Calculated properties

GeSi3C [Cm], +1% biaxial strain in the (001) plane; GGA-PBEsol; atomic volume 16.4 Å3/atom
HfPtS4 [P2/m], -0.75% biaxial strain in the (100) plane; r2SCAN+D3(BJ); atomic volume 20.3 Å3/atom
YAgSTe [Pmm2]; PET-OMat-S+D3(BJ) (machine-learned potential); atomic volume 24.6 Å3/atom
Ba4HfO6 [R-3c], +0.5% uniaxial strain along [0001]; GGA-PBEsol; atomic volume 18.0 Å3/atom
C15 HfV2; r²SCAN; atomic volume 16.1 Å3/atom; vs measured: volume 16.97 Å³/atom (diffraction)
Na2ZnBr4 [Pnma], -1.6% biaxial strain in the (001) plane; PET-OMat-S (machine-learned potential); atomic volume 30.7 Å3/atom; vs measured: unstrained Na2ZnBr4 (Pnma): volume 29.81 Å³/atom (diffraction)
calcite LuBO3 [R-3c], +2% biaxial strain in the (0001) plane; CHGNet 0.3.0 (machine-learned potential); atomic volume 11.5 Å3/atom; vs measured: unstrained LuBO3 (R-3c): volume 11.31 Å³/atom (diffraction)
α-CuInSe2, -0.75% biaxial strain in the (001) plane; GGA-PBEsol; atomic volume 24.0 Å3/atom; vs measured: unstrained CuInSe2 (I-42d): volume 24.24 Å³/atom (diffraction)
CuBiSe2 [R3m]; AM05; atomic volume 27.1 Å3/atom
NbTiSi4 [F222]; GGA-PBE; atomic volume 14.5 Å3/atom
TiIr3O8 [P2/m]; vdW-DF2; atomic volume 11.5 Å3/atom
ordered Ge0.125Si0.875C [R3m], +1.6% biaxial strain in the (0001) plane; r2SCAN+rVV10; atomic volume 10.8 Å3/atom
Sr2MoCrO6 [P4/mmm]; PET-OMat-S (machine-learned potential) (remark: not the ground state); atomic volume 12.7 Å3/atom
SiC [P-6m2]; rVV10; atomic volume 17.4 Å3/atom; vs measured: SiC (R3m): volume 10.33 Å³/atom (diffraction)
ordered Sn0.375Ge0.375Si0.25 [P3m1], +0.5% biaxial strain in the (11-20) plane; GFN1-xTB (tight binding); atomic volume 26.7 Å3/atom
ordered In0.4Al0.4Ga0.2As [C2]; GGA-PBEsol; atomic volume 24.8 Å3/atom